Computed values

- Lu3Al5O12 (space group Ia-3d), gap: G0W0, wavelength: 193, thickness: 500: r²SCAN with independent particles and G0W0's gap spread in the absorption edge across light polarizations 0.00 eV, absorption coefficient at 193 nm 0.00 per μm, maximum theoretical power conversion efficiency (PCE) of a solar absorber layer 500 nm thick 0.0 %, ion-clamped dielectric constant within the independent-particle approximation (IPA) 3.09, V_d 85.8
- CdZn3Te4 (space group P-43m): phonons at Γ and the response to a field (r²SCAN+rVV10) ε_static as supplied to AMSET 10.5, ħω_po 24 meV
- Cu2Al2TeSe3 (space group C2): strained cells' levels (r²SCAN, without spin-orbit coupling) deformation potential constant for holes 0.9 eV
- MnSnF6 (space group R-3): Boltzmann equation in r²SCAN+U (remark: without scattering by spins) ratio of the largest to the smallest principal lattice thermal conductivity at room temperature in r2SCAN with a Hubbard U correction 1.41, lattice thermal conductivity κ_l along the lowest-conductivity direction, calculated with r²SCAN+U at room temperature 3.18 W/(m·K), average lattice thermal conductivity at room temperature from the Boltzmann transport equation with r2SCAN+U 3.62 W/(m·K)
- CaGa2Si2O8 (space group P-1): r²SCAN+rVV10 elastic shear modulus 38 GPa, modulus of elasticity in tension 98 GPa
- ZrMo3N4 (space group Pm-3m): r2SCAN meta-GGA maximum atomic magnetic moment μ_max 1.05 Bohr magnetons, μ_0M_s 0.08 T, magnitude of the spin polarization at the Fermi level 9 %, energetic preference for ferromagnetism over the lowest-lying alternative ordering -69 meV per magnetic atom
- Mg2HgTe3 (space group Cc): HSE06 hybrid DFT net magnetization 0.00 Bohr magnetons per atom
- Ca5Ag2Bi (space group I4/mcm): r2SCAN meta-GGA formation energy -0.49 eV atom⁻¹
- GaNb3N4 (space group Pm-3m): r2SCAN meta-GGA elastic shear modulus 72 GPa, modulus of elasticity in tension 200 GPa
- SrGeO3 (space group P-1): r2SCAN meta-GGA lattice thermal conductivity along the most conductive direction at room temperature (BTE, r2SCAN) 2.56 W/(m·K)
- Rb3LaSb2O6 (space group P-3m1): r²SCAN+rVV10 lattice thermal conductivity along the most conductive direction at room temperature (BTE, r2SCAN) 1.95 W/(m·K)
- NaO3 (space group Imm2): r²SCAN+U bulk modulus 30 GPa
- Ga2SiTe (space group I-42d), temperature: 300, bands: hse06, carriers: electrons, doping: 19: AMSET without the carriers' screening of phonons (r²SCAN's bands fitted to HSE06's, with spin-orbit coupling) AMSET thermopower at n = 10¹⁹ cm⁻³ and T = 300 K -322 uV/K, n-type PF_max at room temperature calculated with AMSET 37.4 μW/(cm K²), (S²σ)_max along the best-performing axis (n-type, T = 300 K, AMSET) 41.3 μW/(cm K²), best-to-worst-axis S²σ ratio at room temperature from AMSET, at the electron concentration that maximizes the best-axis S²σ 1.5, maximum n-type thermoelectric figure of merit at room temperature for an assumed κ_L 0.67
- Pd4ZnAl3 (space group R-3m): HSE06, intrinsic part, bands filled at 300 K HSE06 SHC -20 ħ/e S/cm, σ_SH (HSE06, spin ∥ spin current) 47 ħ/e S/cm
- Sb3TeSe3 (space group I-43m): r²SCAN+rVV10 formation energy -0.15 eV atom⁻¹
- Ca3Ni2Sn7 (space group Cmmm): DFT (PBEsol) computed band gap E_g 0.00 eV
- BaHfN2 (space group P4/nmm), bands: hse06, direction: fastest, kelvin: 300, field: 100, length: 50, screening: 0.0295: ensemble Monte Carlo (on r²SCAN's valleys corrected by HSE06, with an input set by hand) (remark: with an input chosen by hand) transient electron drift velocity averaged over the initial 50 nm at 100 kV/cm 1.74 10⁷ cm/s, electron drift mobility in the field direction from Monte Carlo simulation 490 cm² V⁻¹ s⁻¹
- Sb8Te9 (space group R-3m): HSE06+D3 net magnetization 0.00 Bohr magnetons per atom
- Sr2CoNiGe2N (space group Cm): r2SCAN meta-GGA maximum atomic magnetic moment μ_max 1.21 Bohr magnetons, μ_0M_s 0.00 T, magnitude of the spin polarization at the Fermi level 0.00 %, energetic preference for ferromagnetism over the lowest-lying alternative ordering -11 meV per magnetic atom
- ZnGa2S4 (space group P-42m): r2SCAN meta-GGA net magnetization 0.00 Bohr magnetons per atom
- 1T-SnSe2 (space group P-3m1): Boltzmann equation in r²SCAN+rVV10 coherence fraction κ_C/(κ_P + κ_C) at room temperature from r2SCAN BTE calculations 1.07 %, highest-to-lowest directional ratio of lattice thermal conductivity κ_l at room temperature obtained by solving the BTE with r2SCAN force constants 6.47, smallest principal value of the lattice thermal conductivity tensor at room temperature from r²SCAN with van der Waals interactions 1.497 W/(m·K), mode-averaged phonon linewidth normalized by frequency at room temperature in r2SCAN with van der Waals corrections 1.5 %, orientation-averaged phonon thermal conductivity at room temperature from r²SCAN Boltzmann transport calculations 6.95 W/(m·K); vs lab value: thermal conductivity 0.9 W/(m K) (single crystal, along c, 300 K, laser flash)
- In4Sb2S9 (space group P-3c1): strained cells' stresses (r²SCAN) P-wave modulus M as provided to AMSET 109 GPa
- AcOCl (space group P4/nmm): r2SCAN meta-GGA volumetric mass density 7.15 g/cm3, ΔE vs. competing phases -233 meV/atom, atomization energy per atom 6.06 eV atom⁻¹; vs lab value: density 7.23 g/cm³ (tetragonal)
- BiInO4 (space group P2/c), start: HSE06, carriers: electrons: G0W0@HSE06, with spin-orbit coupling where it matters, at 300 K G0W0 electron density-of-states effective mass 0.17 m_0
- AgCu6VMo5O24 (space group P1): r²SCAN+U computed band gap E_g 0.95 eV
- Sm2PbTe (space group I41/amd): r²SCAN+rVV10 formation energy -1.29 eV atom⁻¹
- CsPd2Sb (space group P4/nmm): r2SCAN meta-GGA volumetric mass density 5.83 g/cm3, ΔE vs. competing phases 212 meV/atom, atomization energy per atom 3.14 eV atom⁻¹, DOS at E_F 0.68 per eV per atom
- Er2Ni2Sn (space group P4/mbm): r2SCAN meta-GGA V/N 19.0 Å³/atom
- Ba7LaRh3 (space group Cm): vdW-DF-cx volumetric mass density 5.03 g/cm3, ΔE vs. competing phases 57 meV/atom, DOS at E_F 0.70 per eV per atom
- HfV2O6 (space group Pmn2_1): r²SCAN+U elastic shear modulus 100 GPa, modulus of elasticity in tension 261 GPa
- Bi2Ge3O9 (space group P6_3/m): HSEsol V/N 14.7 Å³/atom; vs lab value: volume 14.86 Å³/atom (diffraction)
- Zr2SbO2 (space group I4/mmm): the Boltzmann equation for a metal (r²SCAN, scaled by Ziman's formula, with PBEsol's spin-orbit correction) phonon-limited resistivity at 77 K from the Ziman formula (r2SCAN, including any spin-orbit correction) 5.39 uOhm cm